formula  space group  system  theory  remark  average volume per atom [Å³/atom]  experimental value
hexagonal Cs4Na2AsP  P-6m2  -  HSE06  doubtful: it relaxed to a cell whose proportions differ from the given one's by over 8%  42.5  -
trigonal Al2NP  P3m1  -0.8% biaxial strain in the (11-20) plane  PBEsol  -  14.8  -
Na4CuNCl2  Immm  -  PBEsol  -  21.6  -
cubic Gd2Rh6BC  Fm-3m  -  PBEsol  -  14.3  -
orthorhombic La2NiPdMn2Ge4  C222  -  r²SCAN  -  19.0  -
trigonal InAlN2  P3m1  at 2 GPa  PBEsol+D3  -  12.6  -
B19′ NiTi  -  -1% uniaxial strain along [100]  LDA  -  12.8  unstrained NiTi (P21/m): volume 13.64 Å³/atom (diffraction)
Ti2AgAl8  P4/mmm  -  r²SCAN  -  16.4  -
In2Ga2N3As  Pmm2  +2.4% biaxial strain in the (010) plane  GFN1-xTB (tight binding)  -  17.5  -
HfTiP  P-62m  -  HSE06  -  15.9  -
tetragonal BaSr3Hf4O12  P4/mmm  -  MACE-MPA-0 (machine-learned potential)  -  14.4  -
tetragonal strontium orthoplumbate  I4/mmm  -  vdW-DF3-opt2  -  16.2  Sr2PbO4 (Pbam): volume 15.47 Å³/atom (diffraction)
tetragonal MgCd2Hg2Te5  I-4m2  -  PET-MAD-S 1.6 (machine-learned potential)  -  35.0  -
triclinic AgAuN4Te2  P-1  -0.75% uniaxial strain along [010]  r²SCAN+D3(BJ)-ATM+SOC  -  26.6  -
L12 titanium trialuminide  -  -0.5% uniaxial strain along [110]  MEAM (force field)  -  16.4  -
monoclinic Sc2SnGeO7  Cm  -  PBEsol  -  13.3  -
triclinic Zn6Se2TeS3  P1  -  GAM  -  23.7  -
orthorhombic Cu2SiSe3  Cmc21  -  rMS-RPBEl  -  21.0  -
Ba2LaZrO6  C2/m  at 8 GPa  SCAN+rVV10  -  15.6  -
tetragonal RbKCa2Sb2  P4mm  -  PBEsol  -  38.8  -
rhombohedral Cd3HgS2Se2  R3m  -  LDA  -  26.1  -
trigonal HfZrTi2S8  P3m1  -1% uniaxial strain along [11-20]  MACE-MPA-0+D3(BJ) (machine-learned potential)  -  20.3  -
orthorhombic Al2STe2  Imm2  -  PET-OMAD-S (machine-learned potential)  -  28.2  -
Ge5SSe3Te  R3m  -0.5% biaxial strain in the (0001) plane  HSE06  -  23.5  -